{"compound": "Cu16Al16PoSe16S15", "space_group": "C2", "method": "r2SCANh", "theoretical density [g/cm3]": 4.36, "signed distance to the hull of all other phases (positive above) [meV atom⁻¹]": 17}
{"compound": "stannite Cu2HgSnS4", "system": "(001)-oriented surface", "method": "r2SCAN+rVV10", "E_surf [J/m2]": 0.48}
{"compound": "Al2S3", "space_group": "R-3c", "method": "r2SCAN+rVV10", "enthalpy of formation [eV atom⁻¹]": -1.23, "lab value": "Al2S3 (P61): formation enthalpy = -172.9 kcal/mol (298 K, combustion microbomb calorimetry)"}
{"compound": "Ba3Sc2WO9", "space_group": "P-3m1", "system": "V_{O}⁰ center", "method": "r2SCAN", "change in total cell magnetization due to one vacancy [Bohr magnetons]": 0.23}
{"compound": "Ca2AgGa7", "space_group": "P-4m2", "system": "(100)-oriented surface", "method": "r2SCAN", "E_surf [J/m2]": 0.89}
{"compound": "Ba2Nb2TeO10", "space_group": "Pbca", "method": "HSE06", "calculated smallest valence-to-conduction band separation at the same k-point [eV]": 5.02}
{"compound": "TiNb4Mo3", "space_group": "Pmmm", "system": "(010)-oriented surface", "method": "r2SCAN", "E_surf [J/m2]": 2.53}
{"compound": "Cu2Al2TeSe3", "space_group": "C2", "system": "neutral Se vacancy, Se-rich", "method": "r2SCANh", "energy of formation [eV]": 3.61}
{"compound": "AlCl3", "space_group": "C2/m", "system": "(011)-oriented surface", "method": "r2SCAN", "E_surf [J/m2]": 0.07}
{"compound": "NaSr2", "space_group": "C2/m", "method": "r2SCAN", "enthalpy of formation [eV atom⁻¹]": 0.02}
{"compound": "hcp Tc", "method": "r2SCAN+rVV10", "bulk modulus B0 [GPa]": 326, "lab value": "bulk modulus = 281 GPa (hcp, polycrystal, 298 K)"}
{"compound": "Eu3InO", "space_group": "Pm-3m", "method": "r2SCAN", "theoretical density [g/cm3]": 7.69, "signed distance to the hull of all other phases (positive above) [meV atom⁻¹]": -37, "cohesive energy [eV atom⁻¹]": 3.91, "DOS at EF [per eV per atom]": 1.86}
{"compound": "PtSnO4", "space_group": "I41md", "method": "r2SCAN", "modulus of rigidity [GPa]": 86, "Young's modulus [GPa]": 230}
{"compound": "ScIn3S6", "space_group": "R3", "method": "r2SCAN+rVV10", "modulus of rigidity [GPa]": 30, "Young's modulus [GPa]": 81}
{"compound": "Mg3V2O8", "space_group": "Cmce", "method": "r2SCAN+U", "cell volume per atom [Å³ per atom]": 11.0}
{"compound": "Zr4GaN2", "space_group": "P6_3/mmc", "system": "(10-10)-oriented surface", "method": "r2SCAN", "vacuum work function [eV]": 3.75}
{"compound": "TlBaAg2Te4", "space_group": "I4mm", "method": "r2SCAN", "formation energy of the most stable exchange antisite pair [eV]": -0.17}
{"compound": "Cu5Cr2O10", "space_group": "P-1", "method": "r2SCAN+U+rVV10", "site magnetic moment (max.) [Bohr magnetons]": 0.68, "Js [T]": 0.00, "lowest energy among non-FM spin configurations, referenced to FM [meV per magnetic atom]": -76}
{"compound": "MnCo3Ge2", "space_group": "P-3m1", "system": "(10-14)-oriented surface", "method": "r2SCAN", "E_surf [J/m2]": 1.56}
{"compound": "Cs3GeSe3", "space_group": "C2/c", "method": "a fit to the RPA's screening (on r2SCAN's bands)", "screening parameter μ [Å⁻¹]": 1.15}
{"compound": "Sm2MnTiO6", "space_group": "P2_1/c", "method": "r2SCAN+U+rVV10", "modulus of rigidity [GPa]": 79, "Young's modulus [GPa]": 206}
{"compound": "Ra4SrZr5O15", "space_group": "R-3m", "method": "r2SCAN", "bulk modulus B0 [GPa]": 161}
{"compound": "Li5Ni2CoMn2O10", "space_group": "P1", "method": "r2SCAN+U+rVV10", "theoretical density [g/cm3]": 4.76, "signed distance to the hull of all other phases (positive above) [meV atom⁻¹]": 20}
{"compound": "Er6CoTe2", "space_group": "Amm2", "system": "(031) surface", "method": "r2SCAN+rVV10", "E_surf [J/m2]": 1.03}
{"compound": "InGaBr4", "space_group": "P2/c", "method": "r2SCAN", "net magnetic moment μ [Bohr magnetons per atom]": 0.00}
{"compound": "Sr4Nb5O15", "space_group": "C2/m", "method": "r2SCAN", "net magnetic moment μ [Bohr magnetons per atom]": 0.00}
{"compound": "HoSbTe3", "space_group": "R3m", "method": "r2SCAN+D4", "modulus of rigidity [GPa]": 19, "Young's modulus [GPa]": 48}
{"compound": "K2Pt3SnSe6", "space_group": "P-3m1", "method": "r2SCAN+rVV10", "modulus of rigidity [GPa]": 17, "Young's modulus [GPa]": 42}
{"compound": "guanajuatite (Bi2Se3)", "method": "HSE06", "calculated energy gap [eV]": 1.53, "lab value": "Bi2Se3 (trigonal layered, R-3m): band gap = 0.2 eV (optical measurement)"}
{"compound": "Ag2BeGeSe4", "space_group": "I-4", "method": "the study of doping limits (r2SCAN+rVV10, against HSE06's band edges)", "n-type doping limit below the conduction band minimum [eV]": 0.66, "E_pin(p-type) − E_VBM [eV]": 0.06}
{"compound": "GeSi7", "space_group": "P-43m", "method": "r2SCAN", "enthalpy of formation [eV atom⁻¹]": 0.01}
{"compound": "Mg3ZnS4", "space_group": "P-43m", "method": "r2SCAN", "theoretical density [g/cm3]": 2.53, "signed distance to the hull of all other phases (positive above) [meV atom⁻¹]": 35, "cohesive energy [eV atom⁻¹]": 3.77}